First-principles data

formula & symmetry & system & functional & remark & result & experiment \\
\hline
CuK$_4$RbO$_2$Te & P4/mmm & - & GGA-PBEsol & - & energy of formation -1.08 eV/atom & - \\
AgLiCl$_2$ & I$\bar{4}$2d & - & GGA-PBEsol & - & elastic Debye temperature 138.6 K & - \\
Ti$_4$AsSiN$_2$ & P$\bar{6}$m2 & - & HSE06 hybrid DFT & - & bulk modulus 198 GPa & - \\
In$_2$Ag$_2$TeSe$_3$ & C2 & - & SevenNet-0 (machine-learned potential) & - & volume 30.6 Å³/atom & - \\
Mn2NiPt9 & P-3m1 & +2.4% biaxial strain in the (0001) plane & PBEsol+DMFT & - & largest lasting moment of a d shell in the paramagnet 3.953 μB; largest instantaneous moment of a d shell 4.060 μB & - \\
NiPrSi & P4/nmm & - & HSE06 hybrid DFT & - & net moment 0.85 μB/atom & - \\
Al$_4$InAs$_4$Sb & R3m & - & optB86b-vdW & - & hole mass (harmonic mean over directions) 0.223 m_e & - \\
SnSr$_6$SiNF & F$\bar{4}$3m & - & MS2 & - & computed band gap 0.20 eV & - \\
HP3-silicon(IV) sulfide & - & - & HSE06 hybrid DFT & - & computed band gap 4.23 eV & - \\
TiCs$_2$Se$_3$ & Cmcm & biaxially strained by -2% in the (010) plane & r2SCAN meta-GGA & - & energy relative to the unstrained cell 4.079 meV/atom; mean in-plane stress, positive in tension -0.951 GPa & - \\
Co$_3$RuY$_2$ & R$\bar{3}$m & with the lattice vectors of Sc$_2$RuCo$_3$ & r2SCAN meta-GGA & - & lowest optical phonon at the zone centre (negative if imaginary) 131.9 cm⁻¹ & - \\
A15 GaMo$_3$ & - & - & r2SCAN meta-GGA & - & density of states within about 0.2 eV of the Fermi level 0.430 states/eV per atom & - \\
Sc$_2$TeSe$_3$ & P1 & biaxially strained by -1.5% in the (010) plane & GGA-PBEsol & without LO-TO splitting & top optical phonon 284 cm-1 & - \\
niobium metal & Fddd & biaxially strained by -0.75% in the (010) plane & r2SCAN meta-GGA & - & lowest optical phonon at the zone centre (negative if imaginary) -41.28 cm⁻¹ & - \\
ordered Ba$_{0.5}$Sr$_{0.5}$AgP & P$\bar{3}$m1 & - & HSE06 hybrid DFT & - & energy of formation -0.84 eV/atom & - \\
Sc2TeSe & P63/mmc & - & PET-OMat-S (machine-learned potential) & - & energy of formation -1.42 eV/atom & - \\
Hg3SSeTe & P3m1 & - & r2SCAN meta-GGA & - & energy of formation -0.20 eV/atom & - \\
BSi$_2$As & I$\bar{4}$2d & biaxially strained by -0.75% in the (001) plane & r2SCAN meta-GGA & - & volume 16.1 Å³/atom & - \\
InPt$_2$Zr & Fm$\bar{3}$m & - & RPA@r2SCAN & - & energy of formation -0.89 eV/atom & - \\
CaTe & F-43m & - & HSE06 hybrid DFT & - & volume 44.6 Å³/atom & CaTe (Fm-3m): volume 31.93 Å³/atom (diffraction) \\
InAl$_3$As$_4$ & P$\bar{4}$3m & at p = 1.5 GPa & DFT-LDA & - & volume 23.0 Å³/atom & - \\
K3O4F & I4/mmm & - & r2SCAN meta-GGA & - & density of states within about 0.2 eV of the Fermi level 1.275 states/eV per atom & - \\
Sn$_3$Ge$_5$ & P$\bar{4}$m2 & biaxially strained by -0.75% in the (110) plane & r2SCAN meta-GGA & - & density of states within about 0.2 eV of the Fermi level 0.028 states/eV per atom; energy relative to the unstrained cell 0.989 meV/atom; mean in-plane stress, positive in tension -0.784 GPa & - \\
SnMgCu$_2$SSe$_3$ & Cm & - & HSE06 hybrid DFT & - & computed smallest direct gap 1.145 eV; hole mass (harmonic mean over directions) 0.365 m_e & - \\